Calculated properties

Ga2GeO5 (space group Pnnm) by HSE06 -> computed VBM–CBM gap 4.51 eV
Ca3O7Sn2 (space group Cmc21) by G0W0 with spin-orbit coupling -> computed VBM–CBM gap 5.07 eV
Zn5Se4S (space group R3m) by optB86b-vdW -> computed VBM–CBM gap 1.19 eV [experiment: ZnS0.2Se0.8 (P63mc): band gap 2.84 eV (nanostructure, UV-vis absorption edge)]
CaO6RuSrY (space group Pc) by HSE06 -> computed VBM–CBM gap 2.48 eV
B4C (space group Cm) by GW (G₀W₀@r2SCAN) -> computed VBM–CBM gap 4.04 eV [experiment: B4C (rhombohedral, R-3m): band gap 2.1 eV (298 K, listed as direct)]
AlNaTe2 (space group I-42d) by HSE06 -> computed VBM–CBM gap 3.09 eV
stannite Ag2CdGeSe4 (space group I-42m) by HSE06 -> computed VBM–CBM gap 0.87 eV
InNaS2 (space group R-3m) by HSE06 -> computed VBM–CBM gap 2.80 eV [experiment: band gap 2.3 eV]
CaO4Tm2 (space group Pnma) by HSE06 (remark: 4f levels left out) -> computed VBM–CBM gap 5.44 eV
N4Sc3Ta (space group Cmmm) by PBEsol -> computed VBM–CBM gap 0.00 eV
Li2S4SnZn (space group Pc) by HSE06 -> computed VBM–CBM gap 3.38 eV [experiment: band gap 2.87 eV (powder, diffuse reflectance)]
zinc-blende AsGa by DD-r2SCANH with spin-orbit coupling -> computed VBM–CBM gap 1.34 eV [experiment: band gap 1.43 eV (bulk)]